Computed values

Compound & Space group & Case & expt. & Method & Remark & Result \\
\hline
AlInN2 & P3m1 & +1% biaxial strain parallel to (0001) & Al0.5In0.5N (alloy, wurtzite, P63mc): optical gap = 2.56 eV (film, sputtered on sapphire, degenerate n-type 10^20-10^21 cm-3, Burstein-Moss shifted) & PBE0 & - & calculated minimum direct band gap 2.627 eV \\
Ba3O9Ti2Zr & Pmm2 & uniaxially strained by -2.4% along [010], zero transverse strain & - & DFT (PBEsol) & - & me* 0.76 m0 \\
PTaF8 & Cmmm & - & - & PBE+D3(BJ) & - & isotropic shear modulus μ (Hill approximation) 6.49 GPa; E_VRH 16.65 GPa \\
BaMn6O12Sr2 & P3 & - & - & PBE+U & - & formation enthalpy -2.28 eV per atom \\
wurtzite BeSe & P63mc & +3% biaxial strain parallel to (0001) & unstrained BeSe (F-43m): band gap = 4.2 eV & DFT (PBE) & - & calculated band gap 3.22 eV \\
La2NiSb4Zn & P-4m2 & -2.4% biaxial strain parallel to (110) & - & DFT (PBEsol) & - & relative change in the (110) interplanar spacing 1.910 % \\
TaWN2 & P3m1 & -0.8% biaxial strain in the (0001) plane & - & DFT (PBE) & - & relative change in the (0001) interplanar spacing 0.687 % \\
AgCsF2 & R-3m & - & - & DFT (LDA) & - & directionally averaged hole effective mass (harmonic mean) 1.931 m0 \\
Ge2NiPt5Si2 & Cm & - & - & WC & - & electronic DOS g(EF) 0.386 states/eV per atom \\
LaLuS3 & P21/m & - & - & DFT (PBE) & - & me* 0.62 m0 \\
C5Ti8 & R-3m & - & - & PET-OMAD-S (machine-learned potential) & - & atomic volume 12.1 Å3/atom \\
AuBiCuSn & P3m1 & - & - & PET-OMat-S (machine-learned potential) & - & isotropic shear modulus μ (Hill approximation) 15.35 GPa; E_VRH 42.91 GPa; single-crystal elastic constant C11 86.71 GPa; single-crystal elastic constant C12 64.85 GPa; single-crystal elastic constant C13 54.27 GPa; single-crystal elastic constant C33 108.5 GPa \\
Ge5SiSn2 & P3m1 & - & - & PET-MAD-S 1.6 (machine-learned potential) & - & atomic volume 25.6 Å3/atom \\
Sn2GeSi4 & R3m & - & - & DFT (PBE) & - & atomic volume 24.9 Å3/atom \\
cubic AlLaO3 & Pm-3m & [110] axis strained uniaxially by -2% & unstrained AlLaO3 (Pm-3m): volume = 11.11 Å³/atom (diffraction) & DFT (PBE) & - & atomic volume 11.0 Å3/atom \\
alpha-O3Ti2 & - & - & density = 4.56 g/cm³, a = 5.16, c = 13.57 Å & DFT (PBEsol) & - & ρ_calc 4.679 g/cm3; ⟨dNN⟩ 2.000 Å; unit-cell parameter a 5.045 Å; c 13.89 Å; ⟨dNN⟩ (Ti site, 6-fold coordination) 2.029 Å \\
LaLuRb2S4 & C2/m & - & - & MACE-MPA-0 (machine-learned potential) & - & atomic volume 28.8 Å3/atom \\
TiSi2-type Ge2Ti & - & - & - & DFT (PBE) & - & formation enthalpy -0.42 eV per atom \\
GdGe2Ni2 & I4/mmm & - & - & DFT (PBE) & - & lowest zone-centre optic mode frequency (negative when imaginary) 61.89 cm⁻¹ \\
C3Ge2Si4Sn & R3m & - & - & WC & - & DOS within ~0.2 eV of EF 0.124 states/eV per atom \\
CdGa2O4 & R3m & under +3% shear between [1-100] and [0001] & - & GFN1-xTB (tight binding) & - & E(ε) − E(0) 0.301 meV per atom; σ_shear 0.200 GPa \\
O3SrTi & R3m & - & - & DFT (PBEsol) & doubtful: it includes the strain energy of another functional's geometry & energy relative to the Pm-3m phase 0.29 meV per atom \\
CdMgO3Zn & Imm2 & [100] axis strained uniaxially by +3% & - & DFT (PBE) & - & E(ε) − E(0) 3.353 meV per atom; tension-positive uniaxial stress 2.620 GPa \\
Ga2AlPAs2 & I-4m2 & -3.6% biaxial strain in the (100) plane & - & PET-OMAD-S (machine-learned potential) & - & atomic volume 20.9 Å3/atom \\
HfNbSi4Ta2 & Pmm2 & - & - & DFT (PBE) & - & formation enthalpy -0.32 eV per atom \\
HfSSe & P3m1 & [1-100] axis strained uniaxially by -1.5% & - & rev-vdW-DF2 & - & atomic volume 22.9 Å3/atom \\
As2CCa2Y2 & P-6m2 & under +3% shear between [0001] and [1-100] & - & DFT (PBEsol) & - & ⟨dNN⟩ 2.644 Å; shortest bond length from Ca to its first coordination sphere 2.529 Å; maximum first-shell Ca–neighbour separation r_max 2.530 Å \\
cubic perovskite BaO3Ru & - & - & - & SevenNet-0 (machine-learned potential) & - & formation enthalpy -1.76 eV per atom \\
C15 Ir2La & - & - & volume = 18.92 Å³/atom (diffraction) & DFT (r2SCAN) & - & atomic volume 19.1 Å3/atom \\
Na6Ti2MnF18 & P-3m1 & - & - & DFT (r2SCAN) & - & largest on-site spin moment 2.830 μB \\
Pt & Fm-3m & -1.2% biaxial strain in the (111) plane & unstrained Pt (Fm-3m): volume = 15.09 Å³/atom (diffraction) & MEAM (force field) & - & atomic volume 14.9 Å3/atom \\
N5Sc3Y2 & R-3m & - & - & DFT (PBEsol) & - & atomic volume 12.4 Å3/atom \\